DFT results

Q: What does DFT (PBEsol) give for the Ni2ZnGa (110) surface [P4/mmm] (8.1 Å film)?
A: The average nearest-neighbour interatomic distance is 2.419 Å, the slab thickness between the outermost nuclei is 6.481 Å and the minimum distance between any two atoms is 2.356 Å.

Q: What does RPBE give for a freestanding sheet of TiBr3 (titanium tribromide)?
A: The work function φ is 5.11 eV.

Task: estimate the DFT (PBEsol) result for the ordered In0.5Ga0.5P0.5As0.5 (11-20) surface [P3m1] (4.1 Å film).
Answer: EA 3.83 eV

Q: What does PET-OMAD-S (machine-learned potential) give for AgAu3Cd4Sb4 [P-43m] (remark: doubtful: the cell and its end members may not have kept one structure)?
A: The excess enthalpy over a mechanical mixture of F-43m AuCdSb and F-43m AgCdSb is 2.783 meV atom⁻¹.

Task: estimate the hybrid DFT (HSE06) result for K3As (potassium arsenide) [P63/mmc].
Answer: calculated widest band gap in the vicinity of the Fermi level 0.792 eV and calculated HOMO-LUMO energy gap ΔE_HL 0.792 eV

Task: estimate the PET-MAD-S 1.6 (machine-learned potential) result for CsAgF3 [I4/mcm] (remark: doubtful).
Answer: volume 17.3 Å^3/atom
Experimentally, CsAgF3 (I4/mcm) has a volume of 17.94 Å³/atom (diffraction).

Task: estimate the DFT (r2SCAN) result for ordered Ga0.75Al0.25N [Pm].
Answer: calculated widest band gap in the vicinity of the Fermi level 3.041 eV and calculated HOMO-LUMO energy gap ΔE_HL 3.041 eV
When Ga0.75Al0.25N (alloy, P63mc) is measured, the band gap is 3.95 eV (film, 106 nm, 300 K, spectroscopic ellipsometry).

Q: What does hybrid DFT (HSE06) give for Al substituting for Si (site 1 of 2) in TiSiC2 [P3m1] (1 in 8)?
A: The calculated widest band gap in the vicinity of the Fermi level is 1.203 eV, the calculated HOMO-LUMO energy gap ΔE_HL is 0.000 eV, the total spin moment m_s of the cell is 1 μB and the maximum local spin moment is 0.144 μB.

Q: What does DFT (r2SCAN) give for the (010) surface of WMn [Cmm2] (4.2 Å film)?
A: The DOS within ~0.2 eV of E_F is 0.995 states/eV per atom, the spin polarisation near the Fermi level is -0.78 % and the maximum local spin moment is 3.285 μB.

Q: What does r2SCAN+rVV10 give for a freestanding sheet of InOCl (indium oxychloride) [Pmmn] (1 layer)?
A: The EA is 4.81 eV.

Task: estimate the DFT (PBEsol) result for ordered In0.5Ga0.5AlSe3 [R3] (remark: doubtful: it includes the strain energy of another functional's geometry).
Answer: excess enthalpy over a mechanical mixture of R32 GaAlSe3 and R32 InAlSe3 2.338 meV atom⁻¹

Q: What does DFT (PBE) give for the C40 chromium disilicide (0001) surface [P6222] (6.4 Å film) (remark: doubtful)?
A: The surface formation energy is 1.91 J m⁻².